How well do first-principles methods describe triclinic (NH4)2Mo4O13?

Volume: calculated: r2SCAN+rVV10 10.71 Å³/atom | lab: 10.94 Å³/atom (diffraction); 10.98 Å³/atom (295 K, diffraction)